Calculated properties

Task: estimate the hybrid DFT (HSE06) result for FO₂RbSe in P2₁/m.
Answer: formation energy -1.58 eV/atom

Task: estimate the WC result for N₂O₅Ti₄ in I4cm (remark: doubtful: it includes the strain energy of another functional's geometry).
Answer: formation energy -2.72 eV/atom

Task: estimate the DFT (r2SCAN) result for Al₂AsGa₂Sb₃ in P3m1.
Answer: orientationally averaged effective hole mass (harmonic average) 0.153 m_0 and optical transition energy (median) 3.799 eV

Q: What does DFT (r2SCAN) give for Ca₂O₇Ta₂ in Fd-3m (uniaxially strained by +1.6% along [111])?
A: The orientationally averaged effective hole mass (harmonic average) is 1.738 m_0, the E_strain is 2.734 meV atom⁻¹ and the uniaxial stress (tension positive) is 4.508 GPa.

Q: What does DFT (r2SCAN) give for HgS₂Sn in P-3m1?
A: The lowest q = 0 optical phonon frequency ν_opt (minus sign if imaginary) is 16.45 cm-1.

Q: What does MACE-MPA-0 (machine-learned potential) give for AgI₄Li₃ in Pc?
A: The cell volume per atom is 34.6 Å³/atom.

Task: estimate the rVV10 result for CdS₃Sn₂ in Cmmm (Cmmm-type ordering).
Answer: DOS within ~0.4 eV of E_F 0.147 states/eV per atom

Task: estimate the hybrid DFT (HSE06) result for Ag₂As₂BaCa in P-3m1 (uniaxially strained by -1.5% along [11-20]).
Answer: theoretical lowest direct band-gap energy E_dir 0.494 eV, E_strain 2.166 meV atom⁻¹ and uniaxial stress (tension positive) -1.520 GPa

Q: What does rVV10 give for Si20H46N2O2Zn2 in P-1?
A: The electron effective mass m* is 1.21 m_0.

Q: What does DFT (r2SCAN) give for HgZn5 in P-62m?
A: The mass per unit volume is 9.201 g/cm^3, the ⟨d_NN⟩ is 2.695 Å, the unit-cell parameter a is 5.085 Å, the cell length c is 4.251 Å and the mean Hg-site bond distance (CN = 12) is 2.889 Å.

Q: What does PET-OMat-S (machine-learned potential) give for AgAuNi₆Zn₄ in I4/mmm?
A: The stiffness matrix element C44 is 98.14 GPa, the Poisson's ratio (Hill) is 0.376, the speed of sound (longitudinal, polycrystalline) is 4.487 km/s, the S-wave velocity of the polycrystalline material is 2.001 km/s and the Debye temperature Θ_D from the average sound velocity is 287.8 K.

Task: estimate the GLLB-SC result for GeO₄Si in I-4 (+3.6% shear, axes [100] and [001]).
Answer: theoretical lowest direct band-gap energy E_dir 8.513 eV

Q: What does EAM (force field) give for Ti6MoFe in I4/mmm (+1.5% uniaxial strain along [001])?
A: The E_strain is 0.311 meV atom⁻¹ and the uniaxial stress (tension positive) is 0.357 GPa.

Task: estimate the MS-PBEl result for AlFeMnV in F-43m (remark: doubtful).
Answer: DOS within ~0.2 eV of E_F 0.620 states/eV per atom, Fermi velocity averaged over the Fermi surface 2.083 10⁵ m/s, spin polarization P close to the Fermi level -98.65 % and largest atomic spin magnetic moment 1.198 Bohr magnetons

Q: What does DFT (r2SCAN) give for Al₃Cr₄Hf in P4/mmm?
A: The S-wave velocity of the polycrystalline material is 3.815 km/s and the Debye temperature Θ_D from the average sound velocity is 509.8 K.

Q: What does DD-RSH-CAM give for Al₃GaMg₂O₈ in R3m (biaxial ε_∥ = -2.4%, (10-10) plane)?
A: The theoretical band gap is 7.88 eV.

Q: What does hybrid DFT (HSE06) give for Ga₃In₂P₄Sb in R3m?
A: The theoretical lowest direct band-gap energy E_dir is 0.337 eV.

Q: What does DFT (PBEsol) give for CdMgS₄Zn₂ in R3m (+1.5% (0001) biaxial strain, out-of-plane dimension fixed)?
A: The electron effective mass m* is 0.17 m_0.

Q: What does DFT (r2SCAN) give for PtTi in C2/m?
A: The cell volume per atom is 15.6 Å³/atom.
Experiment gives PtTi (Pm-3m) a volume of 16.26 Å³/atom (diffraction).

Task: estimate the hybrid DFT (HSE06) result for Fe₅In in Cmmm.
Answer: formation energy 0.06 eV/atom

Q: What does r2SCAN+D3(BJ) give for Al₂BaO₆Pb in R-3?
A: The theoretical band gap is 3.18 eV.

Task: estimate the SCAN result for KLaO₆Sn₂ in P4/mmm (uniaxially strained by +2.4% along [100]) (remark: doubtful).
Answer: orientationally averaged effective hole mass (harmonic average) 1.805 m_0

Task: estimate the hybrid DFT (HSE06) result for Pd4AgGa in Cmmm.
Answer: theoretical band gap 0.00 eV

Task: estimate the r2SCAN+SOC result for CrHf₂Rh in P4/mmm (fixed Ti₂CrRh cell).
Answer: DOS within ~0.2 eV of E_F 0.703 states/eV per atom